DFT results

[PET-OMAD-S+D3(BJ) (machine-learned potential)] β-zinc metaphosphate, +2% biaxial strain in the (001) plane: mean atomic volume = 13.3 Å³/atom; vs measured: unstrained ZnP2O6 (Cc): volume = 13.17 Å³/atom (293 K, diffraction)
[Stillinger-Weber (force field)] Zn5S4Se (R3m), +1% uniaxial strain along [0001]: mean atomic volume = 20.5 Å³/atom
[GGA-PBEsol] ZrPt3Si3Ge (Pm): mean atomic volume = 15.8 Å³/atom
[MACE-MPA-0 (machine-learned potential)] titanium orthosilicate (TiSiO4) (C2), +3% uniaxial strain along [001]: mean atomic volume = 19.0 Å³/atom
[PET-OMat-S+D3(BJ) (machine-learned potential)] AlB3N3P (Pmm2), at 4.5 GPa: mean atomic volume = 10.5 Å³/atom
[Stillinger-Weber (force field)] Cd2Zn2Se2TeS (P3m1): mean atomic volume = 25.8 Å³/atom
[GGA-PBE] CoAg2Al3 (P3m1), -3% uniaxial strain along [1-100]: mean atomic volume = 15.3 Å³/atom
[PET-OMAD-S (machine-learned potential)] SrCaSn2O6 (Fm-3m): mean atomic volume = 13.2 Å³/atom
[PET-OMat-S (machine-learned potential)] alpha-bismuth iron oxide, at 4.5 GPa: mean atomic volume = 12.4 Å³/atom; vs measured: BiFeO3 (R3c) at ambient pressure: volume = 12.46 Å³/atom (298 K, diffraction)
[PBE+U] MgMnB3O7 (Cmme): mean atomic volume = 8.8 Å³/atom
[GFN1-xTB (tight binding)] Bi2Te (P-3m1), +0.75% biaxial strain in the (0001) plane: mean atomic volume = 31.7 Å³/atom
[GFN1-xTB (tight binding)] Ga2AlAs3 (P3m1): mean atomic volume = 23.2 Å³/atom